Computed values

[SevenNet-l3i5 (machine-learned potential)] CrO [P-62m] (remark: not the ground state): V/N = 11 Å^3/atom
[rev-vdW-DF2] tin diselenide (SnSe2) [R-3m, rhombohedral]: E_f = -0.3 eV atom⁻¹; vs measured: SnSe2 (P-3m1): formation enthalpy = -125 kJ/mol, or -0.432 eV/atom (298 K)
[r2SCAN50] lithium aluminum disulfide (LiAlS2) [R3m, rhombohedral]: computed energy band gap = 5.8 eV
[DFT (LDA)] Rb2CuCl3 [I4/mmm, tetragonal] (remark: doubtful: it includes the strain energy of another functional's geometry): E_f = -1.4 eV atom⁻¹
[DFT-r2SCAN] Ti3AlN [Pm-3m], +1.2% uniaxial strain along [001]: V/N = 14 Å^3/atom
[DFT-HSE06] indium bismuthide (InBi) [P4/mmm, tetragonal], at 1 GPa: computed energy band gap = 0.0 eV
[DFT-r2SCAN] Sb4As2SeS2 [P1, triclinic], Cm order (remark: doubtful: it includes the strain energy of another functional's geometry): relative energy vs. C2/m ordering = -8.301 meV atom⁻¹
[MACE-MPA-0 (machine-learned potential)] B2 magnesium oxide, at 4 GPa: V/N = 9 Å^3/atom; vs measured: MgO (Fm-3m) at ambient pressure: volume = 9.34 Å³/atom (296 K, diffraction)
[B3LYP] Na2AgCoCl6 [P-3m1, trigonal]: computed lowest direct bandgap = 2.934 eV
[PET-OMAD-S (machine-learned potential)] ordered Ge1.5Si0.5C [Imm2, orthorhombic]: E_f = 0.8 eV atom⁻¹
[DFT-r2SCAN] ordered Sc2Ta0.5Nb0.5Co3 [I4/mmm, tetragonal]: V/N = 15 Å^3/atom
[DFT-PBEsol] ordered PbHf0.5Zr0.5O3 [Fm-3m, cubic]: V/N = 14 Å^3/atom